First-principles data

Compound, Symmetry, System, observed, Functional, Remark, Result
As2O3, P-3m1, -, -, revTPSS, -, mean electron mass 0.28 m_e
NbTaC, No. 156, -1.5% biaxial strain parallel to (112̄0), -, PBEsol, -, volume 13.4 Å³/atom
Ge₅Si₂C₃, No. 160, -, -, PET-OMat-S (machine-learned potential), -, energy of formation 0.47 eV/atom
Mn₂Ca₄O₇, No. 64, -, -, r2SCAN, -, net moment 0.00 μB/atom
BiIn₂Al₂As₂Sb, No. 25, [010] axis strained uniaxially by -2%, -, r2SCAN, -, "energy relative to the unstrained cell 2.908 meV/atom; uniaxial stress, positive in tension -1.502 GPa"
WV, No. 65, -, -, PBEsol, -, lattice constant a 3.070 Å; lattice constant b 4.405 Å; lattice constant c 4.258 Å; density 13.54 g/cm³; mean distance to the nearest neighbour 2.625 Å; shortest distance from W to its first shell of neighbours 2.625 Å
PbSe, Pm-3m, -, -, rVV10, -, energy relative to the rocksalt structure 230.3 meV/atom
Ru₂HfY, No. 123, -2.4% biaxial strain parallel to (001), -, PBE, -, strain normal to the (001) plane 1.805 %
VTi₂HfO₈, No. 47, sheared by +5.4% between the [010] and [001] axes, -, r2SCAN, -, largest spin moment on one atom 0.869 μB
NbTaRb₂O₆, No. 225, in the unit cell of K₂TaNbO₆, -, PBE, -, mean distance to the nearest neighbour 2.180 Å; mean distance from the Rb site to its 12 nearest neighbours 2.848 Å
Hf₂S₃Te, No. 156, -, -, PBE+D3(BJ), -, volume 23.0 Å³/atom
VTiO₄, No. 119, -, -, PBE, -, density of states within about 0.2 eV of the Fermi level 0.549 states/eV per atom; spin polarisation near the Fermi level 95.45 %; largest spin moment on one atom 0.977 μB
Nb₇MoN₈, No. 10, -, -, WC, -, density of states within about 0.4 eV of the Fermi level 0.502 states/eV per atom
KAuS, Cmcm, "-2.4% uniaxial strain along [001], other dimensions held", -, SevenNet-0 (machine-learned potential), doubtful: it relaxed to a cell whose proportions differ from the given one's by over 8%, "energy relative to the unstrained cell 0.839 meV/atom; uniaxial stress, positive in tension -0.365 GPa"
HgPbS₂, No. 156, -, -, HSE06@PBE, -, calculated band gap 1.39 eV
Ga6P5As, P3m1, -, -, r2SCAN, -, lattice constant a 3.867 Å; lattice constant c 19.14 Å; density 4.343 g/cm³; mean distance to the nearest neighbour 2.370 Å; shortest distance from Ga to its first shell of neighbours 2.364 Å; longest distance from Ga to its first shell of neighbours 2.453 Å
RuCoNi2Si8, Cmmm, -, -, SCAN, -, volume 13.2 Å³/atom
NbCrSe₄, -, "2D sheet, -1.2% equibiaxial in-plane strain", -, PW91, doubtful: the cell's symmetry or starting geometry may have kept it from a lower structure, net moment 0.42 μB/atom
AlGaB2As4, P-42m, -, -, WC, -, hole mass (harmonic mean over directions) 0.196 m_e; shear modulus (Hill average) 62.96 GPa; Young's modulus (Hill average) 155.2 GPa; elastic constant C11 148.9 GPa; elastic constant C12 67.23 GPa
Al₈YK, No. 12, -, -, PBEsol, -, density of states within about 0.2 eV of the Fermi level 0.292 states/eV per atom
HgNa₂O₂, No. 139, +1.6% biaxial strain parallel to (001), "unstrained HgNa2O2 (I4/mmm): a = 3.413, c = 13.3 Å (diffraction)", PBE, -, lattice constant a 3.523 Å; lattice constant c 13.45 Å; density 5.541 g/cm³; mean distance to the nearest neighbour 2.143 Å; shortest distance from Hg to its first shell of neighbours 2.009 Å; longest distance from Hg to its first shell of neighbours 2.009 Å
marcasite-type FeSe2, Pnnm, -, "a = 4.788, b = 5.778, c = 3.582 Å (198 K, diffraction, on the paper's own axes), density = 7.139 g/cm³ (ferroselite, calculated from measured cell, X-ray)", PBE, doubtful, lattice constant a 4.802 Å; lattice constant b 5.775 Å; lattice constant c 3.598 Å; density 7.115 g/cm³; mean distance to the nearest neighbour 2.367 Å; shortest distance from Fe to its first shell of neighbours 2.367 Å
TiZrSr₂O₆, No. 87, [001] axis strained uniaxially by +0.5%, -, PBEsol, -, static permittivity 78.3
GaBAsSb, R3m, -, -, PBE, -, lowest optical phonon at the zone centre (negative if imaginary) 27.50 cm⁻¹